DFT results

SevenNet-l3i5 (machine-learned potential) gives the neutral F(i) defect in aluminum gallium arsenide (AlGa5As6) (Cm) (36-site supercell, all Δμ = 0 relative to the elemental phases) an energy of formation of -2.50 eV. DFT (r2SCAN) gives SnGe2C3 (Imm2) a mean atomic volume of 13.2 Å3/atom. DFT (PBE) gives the (1 1 0) facet of sodium sulfide (Na2S) (Fm-3m) (15.8-Å-thick slab) an E_vac − E_VBM of 4.60 eV. In experiments on ZnSnO3 (R-3), a = 5.284, c = 14.091 Å (powder, X-ray diffraction). DFT (PBE) gives ilmenite ZnSnO3 a length of lattice vector a of 5.378 angstrom, a c-axis lattice parameter of 14.29 angstrom, a D_calc of 6.458 g/cm^3, a ⟨dNN⟩ of 2.058 angstrom and an average distance from Zn to its 3 nearest neighbors of 2.055 angstrom. PBEsol+D3(BJ)-ATM predicts that the (110) surface of zinc-blende AlAs (F-43m) (10.1 Å film) has a surface energy σ of 1.06 J m-2. DFT (PBEsol) gives V substituting for Si (site 2 of 2) in TiSiC2 (P3m1) (under +2% of biaxial strain in the (0001) plane (on the ordered crystal's own axes), 25% V) (remark: doubtful: the moment doesn't fit the electron count, so bands are partly filled on this k-mesh) a total spin moment per cell of 0.737 μ_B and a highest spin magnetic moment among all atomic sites of 0.419 μ_B. DFT (PBE) predicts that Nb2Cr2CN (P4mm) (remark: doubtful: it includes the strain energy of another functional's geometry) has a formation energy of -0.53 eV/atom. PBE+D3(BJ) gives Mo2S2SeTe (Pm) a length of lattice vector a of 5.626 angstrom, a cell length b of 3.265 angstrom, a c-axis lattice parameter of 12.86 angstrom, a D_calc of 6.503 g/cm^3, a ⟨dNN⟩ of 2.474 angstrom and a β (conventional cell) of 90.69 deg. DFT (LDA) predicts that the neutral V(Si) defect (site 3 of 4) in SiGe (Pmm2) (24 atoms/cell) has an average displacement of first-nearest-neighbor atoms away from the defect site of -0.521 angstrom and a largest displacement of a host atom of 1.566 angstrom. HSE06@PBE gives GeSi3(11-20) (R3m) (5.8 Å film with H-terminated surfaces) an electron affinity χ of 3.02 eV. DFT (PBEsol) predicts that a thin film exposing the (110) face of intermetallic Au5Ag (approximately 8 Å thick, {210} in cubic notation, with palladium replacing the outermost gold) has a workfunction of 4.89 eV. DFT (PBEsol) gives ZrGeSi (C2/c) a density of states within about 0.2 eV of the Fermi energy of 0.320 states/eV per atom. DFT (PBE) gives C substituting for N (next to 2 Hf, 2 Ti and 2 Zr) in HfZr2TiN4 (Cmmm) (6.25% C) a density of states within about 0.4 eV of the Fermi energy of 0.369 states/eV per atom. DFT (PBE) predicts that the (10-10) facet of tantalum niobium nitride (TaNb2N3) (P-62m) (4.5-Å-thick slab) has a density of states within about 0.2 eV of the Fermi energy of 0.734 states/eV per atom. HSE06@PBE gives the neutral V(Te) defect (site 3 of 4) in WMo3Se4Te4 (P3m1) (36 atoms/cell) a calculated largest energy gap near the Fermi level of 0.538 eV and a calculated energy separation between the highest filled and lowest empty states of 0.538 eV. GW (G0W0 from PBEsol) predicts that Ga3BP4 (P-43m) has a calculated bandgap of 1.59 eV.